ordered Mg₀.₅Cd₀.₅Se (space group Amm2, no. 38) (cell parameters taken from MgCdTe₂) was studied in HSE06, where its calculated band gap equals 1.9 eV. Within r2SCAN, CdPb₄Se₃Te₂ (space group R-3m, no. 166) is found to have a CBM effective mass of 0.20 mₑ. Within HSE06, BiTeS (space group C2/m) is found to have a calculated band gap of 0.0 eV. Within HSE06, Nb4W2CoAg (space group R-3m) is found to have a magnetic moment of 0.2 μ_B/atom. Sr4Ga2Ge2BiAs (space group Pm) was studied in r2SCAN, where its density of states within about 0.2 eV of the Fermi energy equals 0.247 states/eV per atom. Within TM, carbon dioxide (space group Fm-3m, no. 225) (remark: doubtful: it includes the strain energy of another functional's geometry) is found to have a ΔE relative to P42/mnm of 3491 meV atom⁻¹. Ag₂CuO₄P (space group P1, no. 1) (-0.8% [001] uniaxial strain) was studied in SevenNet-l3i5 (machine-learned potential), where its strain-induced change in total energy equals 0.119 meV atom⁻¹ and its applied uniaxial stress (σ > 0 for tension) equals -0.359 GPa. HgTe (space group P63/mmc) (at 4 GPa) was studied in AM05, where its average volume per atom equals 31 Å3/atom. Measurements on HgTe (F-43m) at ambient pressure find a volume of 33.85 Å³/atom (diffraction). BeCu₂Te₄Ti (space group I-4, no. 82) was studied in r2SCAN, where its mass density equals 5.541 g cm⁻³, its mean NN distance equals 2.514 Å, its length of lattice vector a equals 5.919 Å, its lattice parameter c equals 11.88 Å and its mean distance between the titanium site and the 4 closest atoms equals 2.639 Å. CoIn2 (space group Fm-3m) was studied in PET-OMat-S (machine-learned potential) (remark: without LO-TO splitting), where its maximum zone-center phonon frequency (no LO-TO splitting) equals 168 cm⁻¹. L12 GeMn₃ (space group Pm-3m, no. 221) was studied in r2SCAN, where its magnetic moment equals 2.4 μ_B/atom. When GeMn3 (D0_22, I4/mmm) is measured, the saturation moment per atom is 0.23 μB (298 K, composition Mn3.4Ge). CaLu₂O₄ (space group Fd-3m, no. 227) was studied in SevenNet-0 (machine-learned potential) (remark: without LO-TO splitting), where its maximum zone-center phonon frequency (no LO-TO splitting) equals 573 cm⁻¹. PdInF6 (space group P2/c) was studied in r2SCAN, where its mass density equals 5.030 g cm⁻³, its mean NN distance equals 2.019 Å, its length of lattice vector a equals 5.573 Å, its cell parameter along the b axis equals 5.112 Å, its lattice parameter c equals 7.841 Å and its ∠(a, c) of the conventional cell equals 97.71 deg. Within HSEsol+SOC, Mg₂N₄TaZr (space group Imma, no. 74) (Imma-ordered, unlike-pair fraction 62%) (remark: doubtful: it includes the strain energy of another functional's geometry) is found to have a total-energy difference E − E(ordered P2/m) of 15.46 meV atom⁻¹. Within r²SCAN50, In₄P₄SeZn (space group R3m, no. 160) (biaxially strained by +2.4% in the (0001) plane) (remark: doubtful: the k-mesh, or the interpolation on it, may be too coarse) is found to have a calculated smallest valence-to-conduction band gap at the same k-point of 3.288 eV. 2H-TaS2 (space group P63/mmc) (+2.4% uniaxial strain along [1-100]) was studied in OFR2, where its density of states within about 0.2 eV of the Fermi energy equals 0.807 states/eV per atom.